## MnCuP (Pnma)
HSE06 hybrid DFT results
largest site-resolved magnetic moment: 4.19 μ_B
saturation magnetization: 0.00 T

## CoO<sub>2</sub> (I4<sub>1</sub>/amd, no. 141)
r2SCAN+U results
formation energy per atom: -0.8 eV per atom

## Na2ZnH4 (P-421c)
r2SCAN meta-GGA results
shear modulus of elasticity: 9 GPa
E: 24 GPa

## A15 Cr<sub>3</sub>Ge, no spin
r2SCAN meta-GGA results
shear modulus of elasticity: 147 GPa
E: 369 GPa

## Ni(CN)<sub>2</sub> (Fmm2, no. 42)
HSE06 hybrid DFT results
calculated band-gap energy: 4.5 eV
experiment: Ni(CN)2 (I41/amd): band gap = 2.0 eV (powder, diffuse reflectance edge)

## ZrCuAl (Imma, no. 74)
r2SCAN meta-GGA results
net magnetization: 0.4 Bohr magnetons per atom

## AuIrF<sub>8</sub> (C2, no. 5)
r2SCAN meta-GGA results
net magnetization: 0.0 Bohr magnetons per atom

## GeS<sub>2</sub> (P4<sub>2</sub>/nmc, no. 137)
GGA-PBE results
V/N: 27 Å³/atom
experiment: GeS2 (I-42d): volume = 22.88 Å³/atom (diffraction)